PBE predicts that SrTiO3 [Amm2] (-2% biaxial strain in the (010) plane) has a longest distance from Sr to its first shell of neighbours of 2.845 Å and a strain normal to the (010) plane of 1.121 %.
r2SCAN gives SnSiO4 [P2, No. 3] a volume of 13.9 Å³ per atom.
GLLB-SC gives A-type Y2O3 [P-3m1] (+1.5% shear strain between [11-20] and [0001]) a computed smallest direct gap of 7.851 eV. In the lab, unstrained Y2O3 (cubic, Ia-3) shows a band gap of 5.6 eV.
r2SCAN predicts that Ge4STe3 [Pm, No. 6] (+1% uniaxial strain along [001]) has a computed smallest direct gap of 0.397 eV.
PBE gives Ba2TiSnO6 [P4mm, No. 99] (-1% biaxial strain in the (001) plane) an energy relative to the unstrained cell of 2.673 meV/atom and a mean in-plane stress, positive in tension of -2.936 GPa.
PBEsol predicts that BaPd2P2 [P4/mmm, No. 123] (at 0.5 GPa) has a density of states within about 0.2 eV of the Fermi level of 0.322 states/eV per atom.
PBEsol gives GeSiO4 [I4_1md, No. 109] (-0.5% uniaxial strain along [110]) a mean transverse strain of 0.159 %.
GW (G₀W₀@PBE) predicts that wurtzite CdS [P63mc] has a computed band gap of 2.04 eV. In experiments on it, the band gap is 2.4 eV (295 K).
PBEsol predicts that Li2TaNbO6 [C2] (-0.5% biaxial strain in the (100) plane) has a computed band gap of 3.74 eV.
PBE predicts that PdFe2 [P6_3/mmc, No. 194] has a computed band gap of 0.00 eV.
r2SCAN predicts that TaVCN [P3m1, No. 156] has a computed band gap of 0.00 eV.
LDA (VWN) gives MgZnO2 [Cm] (Cm order with 44% unlike pairs) (remark: doubtful: it includes the strain energy of another functional's geometry) an energy relative to the Cm order with 56% unlike pairs of 1.230 meV/atom.
PBE+SOC predicts that alpha-Ti3AlC2 has a computed band gap of 0.00 eV. In experiments on it, the band gap is 0 eV (MAX phase, a metal, no gap).
MACE-MPA-0 (machine-learned potential) gives NiAl3 [P-6m2] a volume of 14.4 Å³ per atom.
PBE predicts that Co3PtSiGe [Pm, No. 6] has a net magnetic moment of 0.32 μB per atom.
LDA predicts that InGaTe2 [R-3m] (remark: without LO-TO splitting) has a highest zone-center phonon frequency of 141 cm⁻¹.
r2SCAN gives Pd2Si [P6_3/mmc, No. 194] a lattice constant a of 4.163 Å, a lattice constant c of 5.659 Å, a density of 9.422 g/cm³, a mean distance to the nearest neighbour of 2.532 Å, a shortest distance from Pd to its first shell of neighbours of 2.403 Å and a longest distance from Pd to its first shell of neighbours of 2.829 Å. When Pd2Si (P-62m) is measured, the density is 9.59 g/cm³.
SevenNet-l3i5 (machine-learned potential) gives IrCu6Al [R-3m, No. 166] (remark: without LO-TO splitting) a highest zone-center phonon frequency of 277 cm⁻¹.
LDA gives Ba4BiSb [I4mm, No. 107] a density of states within about 0.2 eV of the Fermi level of 0.626 states/eV per atom.
PBE gives a sheet of TaS2 a density of states within about 0.2 eV of the Fermi level of 0.517 states/eV per atom and a mean in-plane Young's modulus of the sheet of 95.07 N/m.
PBE+D3(BJ) gives Al4TeSe2S [P3m1, No. 156] a volume of 25.2 Å³ per atom.
r²SCAN+rVV10 gives HgSnS2 [P-6m2, No. 187] (remark: doubtful: the gap is so narrow that the bands may be inverted) a hole mass (harmonic mean over directions) of 0.586 m_e.
rigid-ion Morse (force field) gives Li2CaGeO4 [I-42m] (-1% biaxial strain in the (001) plane) an energy relative to the unstrained cell of 1.377 meV/atom and a mean in-plane stress, positive in tension of -1.975 GPa.
rev-vdW-DF2 predicts that beta-Pb3P2O8 [R-3m, No. 166] has a volume of 13.6 Å³ per atom. As measured, Pb3P2O8 (C2/c) has a volume of 13.90 Å³/atom (298 K, diffraction).